Simulation summary

- trigonal Co-Cu-Pt compound Co3Cu4Pt (P3m1), biaxial ε∥ = +2.4%, (0001) plane: WC computed electronic band gap 0.00 eV
- monoclinic Pb3ZrTi2O9 (lead zirconium titanium oxide) (Pm): DFT (LDA) average volume per atom 12.7 A^3/atom
- SnGeO4 (P-3m1): HSEsol computed electronic band gap 3.01 eV
- tetragonal Mn-Fe-Ni compound MnFeNi6 (P4/mmm), +3.6% strain applied along the [001] axis: DFT-r2SCAN magnetization M 1.38 μ_B/atom
- tetragonal NaBiS2 (sodium bismuth sulfide) (I4_1/amd), +1.2% strain applied along the [100] axis: MACE-MPA-0 (machine-learned potential) average volume per atom 24.2 A^3/atom
- hexagonal Rb2Te (rubidium telluride) (P6_3/mmc): DFT (LDA) ρ 4.325 g cm⁻³, mean nearest-neighbour distance 3.538 Å, length of lattice vector a 5.909 Å, c lattice constant 7.580 Å, first-shell ⟨d⟩ at the Rb site 3.826 Å [experiment: Rb2Te (phase not stated): density = 3.62 g/cm³ (pycnometric)]
- rhombohedral HgZnSeTe (R3m): PET-OMAD-S+D3(BJ) (machine-learned potential) average volume per atom 27.3 A^3/atom
- trigonal In2Ga5AlP8 (indium gallium aluminum phosphide) (P3m1): DFT-PBEsol length of lattice vector a 3.910 Å, c lattice constant 25.87 Å, ρ 4.136 g cm⁻³, mean nearest-neighbour distance 2.387 Å, smallest first-neighbour distance of phosphorus 2.350 Å, distance from P to its farthest first-shell neighbor 2.540 Å
- hexagonal ordered Cd0.5Zn0.5 (P-6m2): DFT-PBEsol (remark: without LO-TO splitting) ω_max(Γ) 157 cm⁻¹
- orthorhombic PbRuO3 (lead ruthenium oxide) (Imma): DFT-PBE ρ 9.364 g cm⁻³, mean nearest-neighbour distance 2.120 Å, length of lattice vector a 5.615 Å, cell parameter along the b axis 7.894 Å, c lattice constant 5.701 Å, average distance from the Pb site to its 5 nearest neighbors 2.548 Å [experiment: a = 5.57, b = 7.745, c = 5.662 Å (25 K, synchrotron X-ray and neutron powder diffraction, on the paper's own axes)]
- cubic CsTlBr3 (cesium thallium bromide) (Pm-3m), with the lattice vectors of CsTlCl3: PBE+D3(BJ) DOS within ~0.2 eV of EF 0.197 states/eV per atom
- tetragonal HfVSe4 (hafnium vanadium selenide) (P4/mmm): PBE+rVV10L average volume per atom 21.7 A^3/atom
- monoclinic ScZrMn12P7 (scandium zirconium manganese phosphide) (Pm): DFT-PBE formation energy -0.73 eV per atom
- BiSbO4 (P-1), at 5 GPa: DFT (LDA) computed electronic band gap 1.82 eV
- rhombohedral ordered Ge0.25Si0.75 (R3m), biaxial ε∥ = -1.5%, (0001) plane: DFT-PBE E_strain 6.111 meV/atom, avg. in-plane stress (+ = tension) -3.124 GPa
- orthorhombic TiSn3O8 (titanium tin oxide) (Immm): DFT-PBE static dielectric constant ε0 23.5